Calculated properties

| formula | space group | system | functional | remark | result | observed |
|---|---|---|---|---|---|---|
| AlAs4Ga2In | #25 | neutral As-on-In antisite (As(In)), 32-atom cell | r²SCAN | - | theoretical widest gap near the Fermi level 0.260 eV; theoretical gap between filled and empty levels 0.260 eV | - |
| orthorhombic ZnSiN2 | Pna21 | Bi substituting for Zn, 1 in 8 | r2SCAN+D4 | - | theoretical widest gap near the Fermi level 1.510 eV; theoretical gap between filled and empty levels 0.755 eV | - |
| LaP2S7Tl2 | #12 | neutral vacant P site (Va(P)) (next to 4 S), 24-atom cell | HSE06 | doubtful | theoretical widest gap near the Fermi level 1.074 eV; net spin moment of the cell 0.000 μB; largest spin moment on one atom 0.000 μB | - |
| K2LiAlP2 | Ibam | - | HSE06 | - | theoretical widest gap near the Fermi level 2.659 eV; theoretical gap between filled and empty levels 2.659 eV | - |
| CsCaInBr6 | P312 | Rb substituting for Cs, 1 in 6 | HISS+SOC | - | theoretical widest gap near the Fermi level 4.573 eV; theoretical gap between filled and empty levels 4.573 eV | - |
| Nb2O6Sr | #14 | - | GGA-PBEsol | - | theoretical widest gap near the Fermi level 3.021 eV; theoretical gap between filled and empty levels 3.021 eV | band gap 4.18 eV (powder, UV-vis diffuse reflectance absorption edge) |
| ramsdellite O2Ti | #62 | Hf substituting for Ti (Hf(Ti)), 1 in 8 | B3LYP | - | theoretical widest gap near the Fermi level 4.470 eV; theoretical gap between filled and empty levels 4.470 eV | undoped O2Ti (phase not stated): band gap 3.0 eV (298 K) |
| AgF4K | #140 | Cd substituting for Ag (Cd(Ag)), 1 in 4 | HSE06 | - | theoretical widest gap near the Fermi level 3.528 eV; theoretical gap between filled and empty levels 2.175 eV; net spin moment of the cell 1 μB; largest spin moment on one atom 0.249 μB | - |
| Ba2O9SrTi3 | #8 | Ca substituting for Ba (Ca(Ba)), 1 in 4 | HSE06 | - | theoretical widest gap near the Fermi level 3.450 eV; theoretical gap between filled and empty levels 3.450 eV | - |
| BiO4V | #52 | neutral vacant O site (Va(O)) (3-fold site), 48-atom cell | HSE06 | - | theoretical widest gap near the Fermi level 1.755 eV; theoretical gap between filled and empty levels 1.755 eV | - |
| K2LiAs | Cmcm | neutral As-on-Li antisite, 32-atom cell | r2SCAN+D4 | - | theoretical widest gap near the Fermi level 0.571 eV; theoretical gap between filled and empty levels 0.571 eV | - |
| O3SeZn | #62 | Ag substituting for Zn (Ag(Zn)), 1 in 8 | BLYP | - | theoretical widest gap near the Fermi level 3.029 eV; theoretical gap between filled and empty levels 0.209 eV | - |
| Ba2LiN4Re | #11 | Rb substituting for Ba (Rb(Ba)) (4-fold site), 1 in 8 | HSE06 | - | theoretical widest gap near the Fermi level 2.266 eV; theoretical gap between filled and empty levels 0.000 eV; net spin moment of the cell 1 μB; largest spin moment on one atom 0.201 μB | - |
| Pb6S2Se3Te | #164 | - | HSE06 | - | theoretical widest gap near the Fermi level 0.823 eV; theoretical gap between filled and empty levels 0.823 eV | - |
| AlGa6InP8 | #1 | neutral Al-on-Ga antisite (Al(Ga)) (site 5 of 6), 32-atom cell | CAM-B3LYP | - | theoretical widest gap near the Fermi level 3.994 eV; theoretical gap between filled and empty levels 3.994 eV | - |
| M'-O4TaY | - | - | LDA | - | theoretical widest gap near the Fermi level 3.922 eV; theoretical gap between filled and empty levels 3.922 eV | optical gap 5.1 eV (at an unstated temperature, from absorption and luminescence, on a powder) |
| Co2NiRb2S4 | #69 | Pd substituting for Ni (Pd(Ni)), 1 in 4 | r2SCANh | doubtful: the cells may be in different spin or electronic states, so their differences needn't come from the stated change | theoretical widest gap near the Fermi level 1.472 eV; theoretical gap between filled and empty levels 1.472 eV; largest spin moment on one atom 1.097 μB | - |
| BaO2 | #64 | neutral vacant Ba site (Va(Ba)) (site 1 of 2), 24-atom cell | HSE12s | - | theoretical widest gap near the Fermi level 2.902 eV; theoretical gap between filled and empty levels 1.246 eV; net spin moment of the cell 2 μB; largest spin moment on one atom 0.390 μB | - |
| F6GaK2Tl | #148 | H substituting for F (H(F)), 1 in 18 | TPSSh | - | theoretical widest gap near the Fermi level 5.207 eV; theoretical gap between filled and empty levels 5.207 eV | - |
| F6MoSr | #149 | - | LC-ωPBE | doubtful | theoretical widest gap near the Fermi level 8.566 eV | - |
| Nb2O8TiZn | #3 | - | AM05 | - | theoretical widest gap near the Fermi level 2.531 eV; theoretical gap between filled and empty levels 2.531 eV | - |
| MgS5SeZn5 | #6 | neutral vacant S site (Va(S)) (site 3 of 5), 24-atom cell | LDA | - | theoretical widest gap near the Fermi level 1.613 eV; theoretical gap between filled and empty levels 1.613 eV | - |
| monoclinic LaTaO4 | P21/c | Eu substituting for La, 1 in 4 | HSE06 | doubtful | theoretical widest gap near the Fermi level 3.424 eV | - |
| Al4BaO7 | #15 | neutral vacant Al site (Va(Al)) (site 2 of 2), 48-atom cell | DSH | doubtful | theoretical widest gap near the Fermi level 5.276 eV | - |
| GaAl5N5P | R3 | As substituting for N (site 2 of 3), 1 in 10 | HSE06 | - | theoretical widest gap near the Fermi level 2.072 eV; theoretical gap between filled and empty levels 2.072 eV | - |
| AlNaSe2 | #122 | neutral vacant Se site (Va(Se)), 32-atom cell | B1WC | - | theoretical widest gap near the Fermi level 3.356 eV; theoretical gap between filled and empty levels 3.356 eV | - |
| AlGa2Sb3 | #36 | - | r²SCAN | - | theoretical widest gap near the Fermi level 0.732 eV; theoretical gap between filled and empty levels 0.732 eV | - |
| MoO6Sr3 | #148 | K substituting for Sr (K(Sr)), 1 in 12 | r²SCAN | doubtful: the cell isn't fully relaxed | theoretical widest gap near the Fermi level 1.897 eV; theoretical gap between filled and empty levels 0.947 eV | - |
| BaHfO6Ti2 | #31 | - | HSE06 | - | theoretical widest gap near the Fermi level 2.292 eV; theoretical gap between filled and empty levels 2.164 eV; largest spin moment on one atom 0.737 μB | - |
| Hf2S3Se5Zr2 | #1 | neutral vacant S site (Va(S)) (site 2 of 3), 48-atom cell | MS0 | doubtful: the moment doesn't fit the electron count, so bands are partly filled on this k-mesh | theoretical widest gap near the Fermi level 0.341 eV; theoretical gap between filled and empty levels 0.000 eV | - |
| Li5CrCl8 | Cmmm | - | optB88-vdW+U | - | theoretical widest gap near the Fermi level 2.738 eV; theoretical gap between filled and empty levels 2.738 eV | - |
| CsLi2H3O3 | P21/m | P substituting for O (site 2 of 3), 16.7% P | HSE06 | - | theoretical widest gap near the Fermi level 1.737 eV; theoretical gap between filled and empty levels 1.378 eV; net spin moment of the cell 1 μB; largest spin moment on one atom 0.117 μB | - |